Simulation summary

Task: estimate the r²SCAN result for SrSiO3 (Pm-3m).
Answer: bulk modulus 229 GPa
In the lab, it shows a bulk modulus of 211 GPa (diamond-anvil cell P-V data).

Q: What does r2SCAN+rVV10 give for tetragonal ordered YMg0.75Zn0.25(110) (No. 123)?
A: The surface energy is 1.14 J/m².

Q: What does HSE give for Ca3Ga3N5 (P-1)?
A: The theoretical band gap is 2.97 eV.

Q: What does HSE give for rhombohedral Ba2La2MgTi3O12 (No. 166)?
A: The theoretical band gap is 3.93 eV.

Task: estimate the HSE result for tetragonal SrLa2Sc2O7 (No. 139).
Answer: theoretical least direct gap 5.06 eV and theoretical band gap with spin-orbit coupling 4.95 eV

Q: What does HSE06+MBD-FI give for Nb5Se2 (I4/mmm) (scheme: MBD-FI, parts: layers)?
A: The exfoliation energy in HSE06+MBD-FI is 40.1 meV/Å².

Q: What does r2SCAN+U give for Sr16Co7GeTe8O48 (P-1)?
A: The volume is 12.8 Å³ per atom.

Q: What does r²SCAN give for ZrWAl6 (C2/m)?
A: The net magnetic moment is 0.00 μB per atom.

Task: estimate the r²SCAN result for Mo8BC7 (Fm-3m) (no spin).
Answer: volume 10.4 Å³ per atom

Q: What does r2SCAN+U give for monoclinic AlWO4 (No. 12)?
A: The shear modulus is 153 GPa and the Young's modulus is 385 GPa.

Q: What does revTPSS give for interstitial O in L12 Cu3Ag (Pm-3m)?
A: The binding energy of one added O atom is 0.59 eV, the volume that one added O atom takes up is 9.2 Å³ and the change of the cell's net moment with one O atom added is 0.00 μB.

Q: What does r2SCAN+D4 give for orthorhombic Ag(C5H5N)(SCN) (No. 19)?
A: The volume is 12.4 Å³ per atom.

Q: What does r²SCAN give for tetragonal W3Mo4 (No. 139)?
A: The density is 14.07 g/cm³, the energy above competing phases is 6 meV/atom, the cohesive energy is 6.63 eV/atom and the states at Fermi level is 0.52 per eV per atom.

Q: What does r²SCAN give for orthorhombic Zr3PbC(010) (No. 62)?
A: The surface energy is 1.48 J/m².

Q: What does r2SCAN+rVV10 give for hexagonal La2Ni2Te (No. 194)?
A: The mean surface energy of the equilibrium shape is 1.00 J/m², the flatness of the equilibrium shape is 1.063, the elongation of the equilibrium shape is 1, the sphericity of the equilibrium shape is 0.96 and the formation energy of a 5 nm particle is -0.672 eV per atom.

Task: estimate the r2SCAN+rVV10 result for CrB-type HfPt(111).
Answer: surface energy 2.02 J/m²

Q: What does HSE give for Ruddlesden-Popper Sr2ZrO4 (I4/mmm)?
A: The theoretical least direct gap is 4.95 eV and the theoretical band gap with spin-orbit coupling is 4.73 eV.

Q: What does r²SCAN give for monoclinic Co3Sn4 (No. 12)?
A: The largest atomic moment is 1.56 μB, the magnetisation is 0.00 T, the size of the spin polarisation at Fermi level is 0.00 % and the lead of parallel spins over the best other order is -17 meV per magnetic atom.

Q: What does r²SCAN give for tetragonal ordered Mg0.8Cd0.2S (No. 119)?
A: The volume is 23.2 Å³ per atom.

Q: What does r2SCAN+rVV10 give for cubic Y3ScO6(111) (No. 206)?
A: The semilocal ionisation energy is 6.23 eV and the semilocal electron affinity is 1.96 eV.

Q: What does GGA-PBEsol give for the (001) surface of LaScSb (I4/mmm)?
A: The surface energy is 0.71 J/m².

Q: What does an optimally tuned hybrid (PBE-based, with a spin-orbit correction) give for tetragonal AgMg2GaS4 (No. 121)?
A: The theoretical excess of the least direct gap over the band gap, by the optimally tuned hybrid is 0.06 eV.

Q: What does r²SCAN give for the (102) surface of CaPdHg5 (P4/mmm)?
A: The surface energy is 0.54 J/m².

Q: What does r2SCAN+rVV10 give for rhombohedral Y3ZrO6 (No. 148)?
A: The volume is 14.4 Å³ per atom.